DFT results

In the lab, NO2 (P21/c) shows a volume of 13.54 Å³/atom (228 K, diffraction). PET-MAD-S 1.6+D3(BJ) (machine-learned potential) predicts that monoclinic NO2 (P21/c) has a mean atomic volume of 12.9 Å3/atom.